Calculations on monoclinic ScAl5N6 in C2/m (+2% strain along the [010] axis, no transverse cell relaxation) with GGA-PBEsol yield a hole mass (harmonic mean over directions) of 0.565 m_e, an energy relative to the unstrained cell of 5.659 meV/atom and a uniaxial stress, positive in tension of 10.22 GPa. With WC, we obtain for monoclinic Ga6As5Sb in Cm an energy of formation of -0.3 eV per atom. Calculations on hexagonal WHfS2Te2 in P-6m2 with rev-vdW-DF2 yield a lattice constant a of 3.527 Å, a lattice constant c of 13.07 Å, a density of 8.040 g/cm³, a mean distance to the nearest neighbour of 2.655 Å, a shortest distance from Hf to its first shell of neighbours of 2.567 Å and a longest distance from Hf to its first shell of neighbours of 2.567 Å. Calculations on rhombohedral LaScB2O6 in R-3 with SCAN (remark: doubtful) yield a mean electron mass of 2.89 electron masses. With PBE+D3(BJ), we obtain for CrO3 in Ama2 (+0.75% uniaxial strain along [001]) a static permittivity of 7. With GGA-PBE, we obtain for rhombohedral Ga3Al2P2Sb3 in R3m a volume of 26 Å³ per atom. Calculations on Na5Cl3I2 in C2/m (-0.5% biaxial strain in the (001) plane) with PET-OMAD-S (machine-learned potential) yield an energy relative to the unstrained cell of 0.183 meV/atom and a mean in-plane stress, positive in tension of -0.217 GPa. With HSE06 hybrid DFT, we obtain for BaSc2Si2O8 in P-3c1 a calculated smallest direct gap of 6.133 eV. With GGA-PBE, we obtain for orthorhombic CuCo2Ni in Pmm2 a density of states within about 0.2 eV of the Fermi level of 1.064 states/eV per atom, a mean Fermi velocity of 2.613 10⁵ m/s, a spin polarisation near the Fermi level of -70.94 % and a largest spin moment on one atom of 1.805 μB. Calculations on Ga3As2Sb in I-4m2 with GGA-PBE yield a volume of 26 Å³ per atom. Calculations on trigonal CuPd2AuSn2 in P-3m1 with optB88-vdW yield a density of states within about 0.2 eV of the Fermi level of 0.275 states/eV per atom. Calculations on trigonal InAlPAs in P3m1 (-1% (0001) biaxial strain) with GFN1-xTB (tight binding) yield an energy relative to the unstrained cell of 1.962 meV/atom and a mean in-plane stress, positive in tension of -1.335 GPa. Calculations on tetragonal copper aluminum oxide in P4/mmm with PBE+D3(BJ) yield a density of states within about 0.2 eV of the Fermi level of 0.263 states/eV per atom and a mean Fermi velocity of 1.791 10⁵ m/s. With GGA-PBEsol, we obtain for CuAu-ordered AlInAs2 in P-4m2 (+1.6% strain along the [110] axis, no transverse cell relaxation) (remark: without LO-TO splitting) a top optical phonon of 338 cm⁻¹. With GGA-PBE, we obtain for monoclinic Sc2InAlN4 in P2/m (uniaxial [001] strain of +2.25%) a volume of 11 Å³ per atom. With PBE+D3(BJ), we obtain for trigonal Sn2S3Se in P3m1 (-3.6% (0001) biaxial strain) a volume of 22 Å³ per atom. Calculations on rhombohedral Bi2FeAlO6 in R3 (+2% (0001) biaxial strain) with GGA-PBEsol (remark: not the ground state) yield a strain normal to the (0001) plane of -1.258 %. Calculations on YScAl2O6 in P21/c (at 7.5 GPa) with GGA-PBE yield a calculated smallest direct gap of 3.549 eV. With PBE+D3(BJ), we obtain for trigonal Mo2SeTe3 in P3m1 (-0.75% (0001) biaxial strain) a mean electron mass of 0.45 electron masses. With r2SCAN meta-GGA, we obtain for rhombohedral NbW in R-3m a density of states within about 0.2 eV of the Fermi level of 1.061 states/eV per atom and a mean Fermi velocity of 5.118 10⁵ m/s. With HSE06@PBE, we obtain for orthorhombic antimony sulfobromide in Pnma (+1.5% (001) biaxial strain) a calculated band gap of 2.2 eV. As measured, unstrained SbSBr (Pnma) has a band gap of 2.22 eV. Calculations on monoclinic Al5PAs2Sb2 in Cm (uniaxial [001] strain of -2.4%) with PET-MAD-S 1.6 (machine-learned potential) yield a volume of 25 Å³ per atom. With GGA-PBEsol, we obtain for rhombohedral InAg3O2 in R-3m (pressurized to 7.5 GPa) a lattice constant a of 5.826 Å, a lattice constant c of 10.11 Å, a density of 7.891 g/cm³, a mean distance to the nearest neighbour of 2.081 Å and a mean distance from the Ag site to its 2 nearest neighbours of 2.062 Å. Calculations on trigonal HfVAlC in P3m1 (ordering with P3m1 symmetry, 50% of pairs unlike) with GGA-PBE yield an energy of formation of -0.5 eV per atom.